Task: estimate the PBE result for CuAu-type PtNi.
Answer: mass per unit volume 15.74 g/cm³, average distance from each atom to its closest neighbor 2.641 angstrom, unit cell dimension a 2.718 angstrom, c-axis length 3.624 angstrom and mean Pt-site bond distance (CN = 12) 2.667 angstrom

Task: estimate the PBEsol result for rutile NiF2 (space group P42/mnm) (remark: not the ground state).
Answer: mass per unit volume 4.898 g/cm³, average distance from each atom to its closest neighbor 1.986 angstrom, unit cell dimension a 4.619 angstrom, c-axis length 3.074 angstrom and mean Ni-site bond distance (CN = 6) 1.995 angstrom
Experimentally, it has a density of 4.72 g/cm³ (pycnometry in benzene) and a = 4.65, c = 3.083 Å (rutile).

Q: What does LDA give for Ni (antiferromagnetic order between adjacent (111) planes)?
A: The mass per unit volume is 9.761 g/cm³ and the average distance from each atom to its closest neighbor is 2.417 angstrom.
As measured, Ni (Fm-3m) has a density of 8.9 g/cm³ (fibre).

Q: What does rVV10 give for SbBN2 (space group Cm)?
A: The mass per unit volume is 5.059 g/cm³, the average distance from each atom to its closest neighbor is 1.733 angstrom, the unit cell dimension a is 31.61 angstrom, the length of lattice vector b is 2.881 angstrom, the c-axis length is 4.650 angstrom and the lattice angle β of the conventional cell is 95.20 deg.

Task: estimate the PBEsol result for Ag2BeSiO4 (space group Pc).
Answer: mass per unit volume 5.933 g/cm³, average distance from each atom to its closest neighbor 1.813 angstrom, unit cell dimension a 5.123 angstrom, length of lattice vector b 5.124 angstrom, c-axis length 8.473 angstrom and lattice angle β of the conventional cell 127.1 deg

Task: estimate the PBEsol result for GaB2N2Sb (space group P3m1).
Answer: mass per unit volume 5.727 g/cm³, average distance from each atom to its closest neighbor 1.814 angstrom, unit cell dimension a 3.173 angstrom, c-axis length 8.019 angstrom and mean Sb-site bond distance (CN = 4) 2.201 angstrom

Q: What does PBE give for SiZrO4 (space group I-4m2)?
A: The mass per unit volume is 4.340 g/cm³, the average distance from each atom to its closest neighbor is 1.845 angstrom, the unit cell dimension a is 3.753 angstrom, the c-axis length is 9.958 angstrom and the mean Si-site bond distance (CN = 6) is 1.850 angstrom.
In experiments on SiZrO4 (metamict zircon), the density is 4.531 g/cm³ (298 K, metamict, bulk density).

Task: estimate the LDA result for Zn2CuO3 (space group P3m1).
Answer: mass per unit volume 5.994 g/cm³, average distance from each atom to its closest neighbor 1.927 angstrom, unit cell dimension a 3.165 angstrom, c-axis length 7.738 angstrom and mean Cu-site bond distance (CN = 4) 1.930 angstrom

Q: What does PBEsol give for Al2InP3 (space group P3m1)?
A: The mass per unit volume is 3.290 g/cm³, the average distance from each atom to its closest neighbor is 2.390 angstrom, the unit cell dimension a is 3.962 angstrom, the c-axis length is 9.717 angstrom and the mean P-site bond distance (CN = 4) is 2.429 angstrom.

Task: estimate the PBEsol result for hcp Sn (space group P63/mmc).
Answer: mass per unit volume 7.563 g/cm³, average distance from each atom to its closest neighbor 3.316 angstrom, unit cell dimension a 3.341 angstrom, c-axis length 5.394 angstrom and mean Sn-site bond distance (CN = 12) 3.328 angstrom
When Sn (phase not stated) is measured, the density is 7.3 g/cm³ (293 K, higher of two allotrope values).

Task: estimate the PBE result for InSbO2Se2 (space group Cmmm).
Answer: mass per unit volume 5.869 g/cm³, average distance from each atom to its closest neighbor 2.291 angstrom, unit cell dimension a 6.804 angstrom, length of lattice vector b 9.903 angstrom, c-axis length 3.582 angstrom and mean Se-site bond distance (CN = 2) 2.614 angstrom

Task: estimate the PBE result for AlMoTi (space group P3m1).
Answer: mass per unit volume 5.829 g/cm³, average distance from each atom to its closest neighbor 2.795 angstrom, unit cell dimension a 2.825 angstrom, c-axis length 7.040 angstrom and mean Mo-site bond distance (CN = 12) 2.838 angstrom

Task: estimate the PBEsol result for κ-AlFe3C (uniaxial strain ∥ [001]: +1.5%).
Answer: mass per unit volume 6.638 g/cm³, average distance from each atom to its closest neighbor 2.011 angstrom, d_min(C–first shell) 1.851 angstrom, maximum distance from C to its first-shell neighbors 1.884 angstrom and mean strain normal to the load axis -0.269 %

Task: estimate the PBEsol result for chalcopyrite InCuS2.
Answer: mass per unit volume 4.851 g/cm³, average distance from each atom to its closest neighbor 2.333 angstrom, unit cell dimension a 5.483 angstrom, c-axis length 11.05 angstrom and mean In-site bond distance (CN = 4) 2.488 angstrom
Experimentally, InCuS2 (I-42d) has a density of 4.75 g/cm³ (chalcopyrite) and a = 5.52 Å (chalcopyrite, 300 K).

Q: What does PBE give for MnRuSe4 (space group Cmmm)?
A: The mass per unit volume is 6.295 g/cm³, the average distance from each atom to its closest neighbor is 2.464 angstrom, the unit cell dimension a is 8.103 angstrom, the length of lattice vector b is 8.114 angstrom, the c-axis length is 3.787 angstrom and the mean Se-site bond distance (CN = 3) is 2.468 angstrom.

Q: What does PBE give for Co2Cu2Ag (space group R3m)?
A: The mass per unit volume is 9.100 g/cm³, the average distance from each atom to its closest neighbor is 2.559 angstrom, the unit cell dimension a is 2.618 angstrom, the c-axis length is 32.55 angstrom and the mean Co-site bond distance (CN = 12) is 2.613 angstrom.

Task: estimate the PBE result for Ba4HfZrNb2O12 (space group P4/mmm).
Answer: mass per unit volume 6.852 g/cm³, average distance from each atom to its closest neighbor 2.240 angstrom, unit cell dimension a 5.894 angstrom, c-axis length 8.349 angstrom and mean Nb-site bond distance (CN = 5) 2.068 angstrom

Task: estimate the LDA result for Na3AsTe4 (space group I-42m) (at 3 GPa).
Answer: mass per unit volume 5.392 g/cm³, average distance from each atom to its closest neighbor 2.770 angstrom and first-shell ⟨d⟩ at the Te site 2.602 angstrom

Q: What does PBE give for rock-salt ZrN (space group Fm-3m) (+1% biaxial strain in the (001) plane)?
A: The mass per unit volume is 7.084 g/cm³, the average distance from each atom to its closest neighbor is 2.289 angstrom, the d_min(Zr–first shell) is 2.289 angstrom, the maximum distance from Zr to its first-shell neighbors is 2.321 angstrom and the out-of-plane strain ε⊥ for the (001) orientation is -0.391 %.
In experiments on unstrained ZrN (Fm-3m), the density is 7.18 g/cm³.

Q: What does PBEsol give for In2GaN3 (space group Cc)?
A: The mass per unit volume is 6.754 g/cm³, the average distance from each atom to its closest neighbor is 2.018 angstrom, the unit cell dimension a is 5.896 angstrom, the length of lattice vector b is 10.26 angstrom, the c-axis length is 5.873 angstrom and the lattice angle β of the conventional cell is 109.1 deg.

Q: What does PBEsol give for V2Nb2GeSi (space group P4mm)?
A: The mass per unit volume is 7.306 g/cm³, the average distance from each atom to its closest neighbor is 2.550 angstrom, the unit cell dimension a is 3.544 angstrom, the c-axis length is 7.030 angstrom and the first-shell ⟨d⟩ at the Nb site is 2.840 angstrom.

Q: What does PBEsol give for Sb2B3N5 (space group R3m)?
A: The mass per unit volume is 6.082 g/cm³, the average distance from each atom to its closest neighbor is 1.723 angstrom, the unit cell dimension a is 2.838 angstrom, the c-axis length is 40.62 angstrom and the mean Sb-site bond distance (CN = 4) is 2.188 angstrom.

Task: estimate the r2SCAN+rVV10 result for Pb3SeO6 (space group Cmcm).
Answer: mass per unit volume 7.090 g/cm³, average distance from each atom to its closest neighbor 1.961 angstrom, unit cell dimension a 10.51 angstrom, length of lattice vector b 12.06 angstrom, c-axis length 5.884 angstrom and mean Se-site bond distance (CN = 4) 1.647 angstrom

Q: What does PBE give for L12 Pt3Ti?
A: The mass per unit volume is 17.11 g/cm³, the average distance from each atom to its closest neighbor is 2.791 angstrom, the unit cell dimension a is 3.946 angstrom and the mean Pt-site bond distance (CN = 12) is 2.791 angstrom.
Measurements on Pt3Ti (Pm-3m) find a = 3.898 Å (L1_2, 298 K).

Task: estimate the PBE result for Al5As3Sb2 (space group R3m).
Answer: mass per unit volume 3.830 g/cm³, average distance from each atom to its closest neighbor 2.525 angstrom, unit cell dimension a 4.195 angstrom, c-axis length 51.47 angstrom and mean Al-site bond distance (CN = 4) 2.572 angstrom

Task: estimate the PBE result for WS3 (space group Pm-3m).
Answer: mass per unit volume 4.524 g/cm³, average distance from each atom to its closest neighbor 2.342 angstrom, unit cell dimension a 4.684 angstrom and mean S-site bond distance (CN = 2) 2.342 angstrom

Task: estimate the PBEsol result for La4MgP4O (space group P-43m).
Answer: mass per unit volume 5.019 g/cm³, average distance from each atom to its closest neighbor 2.400 angstrom, unit cell dimension a 6.199 angstrom and first-shell ⟨d⟩ at the La site 2.337 angstrom

Q: What does LDA give for SbFeO3 (space group R3c) (antiferromagnetic order between adjacent (0001) planes)?
A: The mass per unit volume is 6.528 g/cm³ and the average distance from each atom to its closest neighbor is 1.951 angstrom.

Task: estimate the PBEsol result for 1T-LiTiSe2 (space group P-3m1).
Answer: mass per unit volume 4.974 g/cm³, average distance from each atom to its closest neighbor 2.595 angstrom, unit cell dimension a 3.563 angstrom, c-axis length 6.461 angstrom and mean Se-site bond distance (CN = 6) 2.616 angstrom
In the lab, LiTiSe2 (P-3m1) shows a = 3.64, c = 6.45 Å (powder X-ray diffraction).

Task: estimate the PBE result for γ-CuI ((111)-plane biaxial strain: +1%).
Answer: mass per unit volume 5.478 g/cm³ and maximum distance from I to its first-shell neighbors 2.659 angstrom
Experiment gives unstrained CuI (zincblende, F-43m) a density of 5.667 g/cm³.

Task: estimate the r2SCAN result for PbPtTh (space group P-62m).
Answer: mass per unit volume 14.27 g/cm³, average distance from each atom to its closest neighbor 2.949 angstrom, unit cell dimension a 7.652 angstrom, c-axis length 4.367 angstrom and mean Pt-site bond distance (CN = 9) 3.057 angstrom

Task: estimate the PBEsol result for Ni4SiV3 (space group Pm).
Answer: mass per unit volume 7.554 g/cm³, average distance from each atom to its closest neighbor 2.394 angstrom, unit cell dimension a 4.428 angstrom, length of lattice vector b 4.082 angstrom, c-axis length 5.056 angstrom and lattice angle β of the conventional cell 90.81 deg